pyrite IrTe$_2$ | r²SCAN | bandgap calculated with spin–orbit coupling (SOC) 0.00 eV [experimental value: IrTe2 (C2/m): band gap 0 eV (a metal, no gap)]